Calculated properties

According to BEEF-vdW, Hf2AlGa5 [Cmmm] has an average volume per atom of 17.3 Å^3/atom.

At the r2SCAN meta-GGA level, a (1 0 0) slab of LaAu2ZnAl [I-4m2] (t_film = 8.4 Å) shows an E_surf of 1.18 J m-2.

According to DFT (PBEsol), Cs4BiSbO5 [Cm] has a highest Γ-point phonon frequency of the simulation cell of 676.2 cm-1.

At the MACE-MPA-0 (machine-learned potential) level, Fe on the Ir site (Fe_Ir) (site 5 of 5) in Nb5Ir7 [Pmm2] (substituted fraction x = 1/14) shows a substitution energy E_sub of 0.96 eV.

At the r2SCAN meta-GGA level, a bismuth dopant on an aluminum site in 2H delafossite CuAlO2 (sublattice concentration 1/8) shows a cell length a of 2.969 Å, a lattice parameter c of 11.34 Å, an avg. dopant–NN distance (6 neighbors) of 2.222 Å and a relative change in mean atomic volume of 9.263 %.

At the r2SCAN meta-GGA level, a (1 0 0) slab of AgSbS2 [P4mm] (t_film = 5.5 Å) shows an E_surf of 0.14 J m-2.

According to r2SCAN meta-GGA, Ag on the Ru site (Ag_Ru) in RuCuAl4 [I4/mmm] (substituted fraction x = 1/4) has an electronic DOS in a window of about ±0.4 eV centered on the Fermi energy of 0.370 states/eV per atom.

At the DFT (PBEsol) level, a neutral Ir-on-Ga antisite defect (Ir_Ga) (site 1 of 2) in FeIr4ZnGa2 [P4/mmm] (pure-element reservoirs, 32-atom supercell) shows a defect formation enthalpy ΔHf of 2.07 eV.

At the MS-PBEl level, a neutral Ag interstitial in Mg5LaAg4 [P4/mmm] (40-atom cell) shows an electronic DOS in a window of about ±0.4 eV centered on the Fermi energy of 0.391 states/eV per atom.

At the MACE-MPA-0 (machine-learned potential) level, a neutral missing Ga atom (v_Ga) (next to 2 N) in Ga4NP2Sb [Pmm2] (pure-element reservoirs, 32-atom supercell) shows a defect formation enthalpy ΔHf of 0.55 eV.

According to DFT (PBEsol), a neutral Zn-on-C antisite defect (Zn_C) in Nb4ZnAlC2 [P-6m2] (pure-element reservoirs, 32-atom supercell) has a defect formation enthalpy ΔHf of 5.53 eV.

According to vdW-DF-cx, a neutral missing Ga atom (v_Ga) in MgPd4Zn2Ga [P4/mmm] (pure-element reservoirs, 32-atom supercell) (remark: doubtful: it includes the strain energy of another functional's geometry) has a defect formation enthalpy ΔHf of 1.96 eV.

At the HSE06 hybrid DFT level, the (110) surface of Ca5Zn4Ge [P4/mmm] (5.1 Å film) (remark: doubtful: it includes the strain energy of another functional's geometry) shows an E_surf of 0.61 J m-2.

According to DFT (PBEsol), the (110) surface of TiW2CrN2 [P4mm] (4.2 Å film) has an E_surf of 2.30 J m-2.

At the HSE06 hybrid DFT level, the (010) surface of MgCd3Te4 [Cm] (9.2 Å film) shows a theoretical electronic band gap of 2.64 eV.

According to HSE06 hybrid DFT, N on the O site (N_O) (site 2 of 2) in LuGe2TaO8 [I-4] (substituted fraction x = 1/16) has a substitution energy E_sub of 4.73 eV.

At the HSE06 hybrid DFT level, Ge2Si [C2] shows a theoretical electronic band gap of 1.28 eV.

At the DFT-LDA level, a sheet of Ge2SSe [P21/c] (1 layer) shows an ionization potential of 4.93 eV. Experiment gives Ge2SSe (alloy, Pnma) an ionisation energy of 5.6 eV (XPS).

According to BLYP, a (1 0 0) slab of Ag2Cu5 [I4/mmm] (t_film = 5.5 Å) has a vacuum work function of 3.95 eV.

According to r²SCAN+D3(BJ)-ATM, a neutral Al-on-Rh antisite (site 1 of 3) in La2Rh4Ga3Al [P-4m2] (30-atom cell, from the pure elements) has a defect formation enthalpy ΔHf of 1.24 eV.

According to PBE0, CaMn2As2 [P-3m1] has a theoretical largest energy gap near the Fermi level of 1.792 eV, a theoretical energy separation between the highest filled and lowest empty states of 1.792 eV and a maximum local spin moment of 4.445 Bohr magnetons.

According to HISS, a (0 0 1) slab of Mn6Co5Pt [Immm] (t_film = 12.1 Å) (remark: doubtful: it includes the strain energy of another functional's geometry) has an E_surf of 0.87 J m-2.

According to HSEsol, a (1 0 1) slab of SrRuGa [P4/nmm] (t_film = 3.8 Å) has a vacuum work function of 2.96 eV.

According to AM05, a neutral Cs interstitial in Cs4Ag2PBi [Amm2] (32-atom cell) has a theoretical largest energy gap near the Fermi level of 0.928 eV and a theoretical energy separation between the highest filled and lowest empty states of 0.000 eV.

At the r2SCAN meta-GGA level, a (1 1 0) slab of SrCa2Au [P4mm] (t_film = 10.6 Å) shows a mean NN distance of 3.246 Å, a height difference between the highest and lowest nuclei in the film of 8.360 Å and a shortest interatomic distance d_min of 2.972 Å.

According to r2SCAN meta-GGA, the (010) surface of RbBa2TaO5 [Immm] (12.9 Å film) has an E_surf of 0.83 J m-2.

At the HSE06 hybrid DFT level, a neutral Hf-on-Ru antisite defect (Hf_Ru) in HfRuNiSi2 [I-4m2] (25-atom simulation cell) shows an electronic DOS in a window of about ±0.4 eV centered on the Fermi energy of 0.342 states/eV per atom.

According to r2SCAN meta-GGA, a (1 0 0) slab of Zn5S4Se [I-4m2] (t_film = 7.7 Å) has an E_surf of 0.51 J m-2.

At the r2SCAN meta-GGA level, Sb substituting for Ge (4-fold site) in Ca2PtGe2 [C2/m] (1 in 12) shows a substitution energy E_sub of -0.23 eV.

According to DFT (PBEsol), a (10-10) slab of Ca6Sn2O [P-3m1] (t_film = 11.9 Å) has an E_surf of 0.84 J m-2.

At the rev-vdW-DF2 level, HfZrTiPtS8 [P2/m] (remark: doubtful: the cell and its end members may not have kept one structure) shows an excess enthalpy over a mechanical mixture of P2/m Zr2TiPtS8 and P2/m Hf2TiPtS8 of 0.255 meV/atom.

At the HSEsol level, a (1 1 0) slab of InGaSSe [Pmn2_1] (t_film = 11.8 Å) (remark: doubtful: the cells may differ in a second way, such as a distortion that only some of them made, so their differences needn't come from the stated change) shows a theoretical electronic band gap of 2.28 eV.